{"compound": "ZnSnSbP", "space_group": "Cc", "method": "r²SCAN+rVV10", "cell volume per atom [Å³/atom]": 26}
{"compound": "tantalum germanide Ta2Ge", "space_group": "#62", "method": "r2SCAN", "cell volume per atom [Å³/atom]": 17}
{"compound": "SrAuSn3", "space_group": "I4mm", "method": "r2SCAN", "cell volume per atom [Å³/atom]": 28}
{"compound": "InGaBi2", "space_group": "I-42d", "method": "r2SCAN", "cell volume per atom [Å³/atom]": 35}
{"compound": "hafnium nickel silicide Hf3Ni2Si3", "space_group": "#63", "method": "r2SCAN", "cell volume per atom [Å³/atom]": 15, "experiment": "volume 15.35 Å³/atom (diffraction)"}
{"compound": "low-temperature argyrodite Ag9GaSe6", "method": "r2SCAN", "cell volume per atom [Å³/atom]": 22, "experiment": "volume 21.52 Å³/atom (diffraction)"}
{"compound": "SnSi15F64", "space_group": "P-43m", "method": "rev-vdW-DF2", "cell volume per atom [Å³/atom]": 16}
{"compound": "HfNbSi", "space_group": "P4/nmm", "method": "r2SCAN", "cell volume per atom [Å³/atom]": 18}
{"compound": "Ga2Te5", "space_group": "I4/m", "method": "r²SCAN+rVV10", "cell volume per atom [Å³/atom]": 32}
{"compound": "BiSc4Te3", "space_group": "P63/mmc", "method": "r²SCAN+rVV10", "cell volume per atom [Å³/atom]": 26}
{"compound": "cesium yttrium fluoride CsYF4", "space_group": "#63", "method": "r2SCAN", "cell volume per atom [Å³/atom]": 22}
{"compound": "Mg16S15I", "space_group": "#217", "method": "r²SCANh", "cell volume per atom [Å³/atom]": 23}
{"compound": "manganese gallium silicide Mn5Ga2Si", "space_group": "#139", "method": "r2SCAN", "cell volume per atom [Å³/atom]": 13}
{"compound": "Cs5Bi4 intermetallic", "space_group": "#12", "method": "r²SCAN+rVV10", "cell volume per atom [Å³/atom]": 47}
{"compound": "alpha-quartz SiO2", "method": "r2SCAN", "cell volume per atom [Å³/atom]": 13, "experiment": "volume 12.55 Å³/atom (diffraction)"}
{"compound": "strontium zinc molybdenum oxide Sr2ZnMoO6", "space_group": "#87", "method": "r2SCAN", "cell volume per atom [Å³/atom]": 12, "experiment": "volume 12.46 Å³/atom (diffraction)"}
{"compound": "Ag8Mg3Ga4WF28", "space_group": "#6", "method": "r2SCAN", "cell volume per atom [Å³/atom]": 13}
{"compound": "bismuth selenide BiSe2", "space_group": "#12", "method": "r²SCAN+rVV10", "cell volume per atom [Å³/atom]": 28}
{"compound": "Cs2Gd6N2Te7", "space_group": "C2/m", "method": "r²SCAN+rVV10", "cell volume per atom [Å³/atom]": 33}
{"compound": "Nb3S2", "space_group": "I4/mmm", "method": "r²SCAN+rVV10", "cell volume per atom [Å³/atom]": 17}
{"compound": "zirconium silicide Zr2Si", "space_group": "#189", "method": "r2SCAN", "cell volume per atom [Å³/atom]": 20, "experiment": "Zr2Si (I4/mcm): volume 19.39 Å³/atom (diffraction)"}
{"compound": "strontium gallium oxide Sr5Ga6O14", "space_group": "#14", "method": "HSE06", "cell volume per atom [Å³/atom]": 15}
{"compound": "YMgNi", "space_group": "Cmcm", "method": "r2SCAN", "cell volume per atom [Å³/atom]": 21}
{"compound": "Er2NBr2", "space_group": "#164", "method": "r²SCAN+rVV10", "cell volume per atom [Å³/atom]": 21}